Calculated properties

TaW3S8 (Pmm2, #25) / r²SCAN+D3(BJ) / lattice parameter a: 3.210 Å / unit-cell parameter b: 12.27 Å / lattice parameter c: 5.565 Å
delta-TiN, (001)-oriented surface, film thickness 12.7 Å / PW91 (remark: doubtful: it includes the strain energy of another functional's geometry) / surface energy σ: 1.23 J m⁻²
AgW (Pm-3m, #221) / SevenNet-0 (machine-learned potential) / volume per atom: 17.0 Å3/atom
TiNb4AlC2 (P-6m2, #187), (11-20)-oriented surface, film thickness 7.7 Å / PBEsol / surface energy σ: 2.80 J m⁻²
TaNb3Se8 (P2/m), neutral Se vacancy (site 4 of 4), 24-atom cell, from the pure elements / r²SCAN+D3(BJ) / defect formation energy: 2.96 eV
InAl2N3 (Cmc21) / LDA / lattice parameter a: 3.199 Å / unit-cell parameter b: 16.80 Å / lattice parameter c: 5.225 Å
TiAu2 (I4/mmm), (001) surface, 12.7 Å film / AM05 / electronic density of states near the Fermi level (within about 0.2 eV): 1.091 states/eV per atom / near-E_F spin polarization: 10.84 % / maximum local spin moment: 0.319 μB
CuInSn2O6 (R3) / PBE / lattice parameter a: 5.472 Å / lattice parameter c: 14.99 Å
PdAg2 (C2/m, #12), (100)-oriented surface, film thickness 4.6 Å / PBEsol / work function φ: 4.90 eV
Na3As-type Li3P, point defect Se_{P}, 1 in every 6 substituted / PBE+D3(BJ) (remark: doubtful: the moment doesn't fit the electron count, so bands are partly filled on this k-mesh) / cell spin magnetic moment: 0.852 μB / maximum local spin moment: 0.015 μB
ThSb2 (P4/nmm), (100) surface, 6.5 Å film / PBEsol / electronic density of states near the Fermi level (within about 0.2 eV): 0.860 states/eV per atom
MgZnScAl3O8 (R3m, #160) / PBEsol / effective mass of electrons: 0.38 m0
Au2In3Sn (R-3m, #166) / r2SCAN / electronic density of states near the Fermi level (within about 0.4 eV): 0.303 states/eV per atom
Si2CGe (Cm, #8), (010)-oriented surface, film thickness 5.2 Å / PBE / work function φ: 5.05 eV
MgZn2S3 (P3m1, #156), point defect V_{Zn}^{0} (site 2 of 2), 24-atom supercell under +1% (0001) biaxial strain ({111} of the parent cubic lattice) / PBE (remark: doubtful: the moment doesn't fit the electron count, so bands are partly filled on this k-mesh) / cell spin magnetic moment: 1.61 μB / maximum local spin moment: 0.216 μB
YHg (Pm-3m, #221), (110)-oriented surface, film thickness 13.0 Å / r2SCAN / calculated band gap: 0.00 eV
LaRu2Si2 (I4/mmm), (100) surface, 8.4 Å film / r2SCAN / work function φ: 4.22 eV
SbAsO5 (C2/c, #15) / PBE / volume per atom: 14.0 Å3/atom [measured: SbAsO5 (P212121): volume = 14.04 Å³/atom (diffraction)]
Li4AgF5 (R-3m), Pb substituting for Ag, 1 in 4 / PBE+D3 / maximum local spin moment: 0.297 μB
BaPd2As2 (P2/m, #10), point defect V_{As}^{0}, 30-atom simulation cell / PBEsol / electronic density of states near the Fermi level (within about 0.4 eV): 0.456 states/eV per atom
cristobalite-type boron orthophosphate (I$\bar{4}$), Zn-on-B substitution, 20% Zn-doped / LAK / cell spin magnetic moment: 1 μB / maximum local spin moment: 0.129 μB
orthorhombic Sb2Se3 (Pnma), sheet, 2 layers / LDA / electron affinity: 4.38 eV [measured: Sb2Se3 (Pnma): electron affinity = 4.15 eV]
Pb2GeSi3C3Sn3 (Cm, #8) / PBE / ΔH_f: 0.62 eV/atom
BiSb3Te6 (Cm, #8), point defect V_{Te}^{0} (site 4 of 6), 30-atom simulation cell / PBE+D3(BJ) / calculated occupied-unoccupied gap: 0.144 eV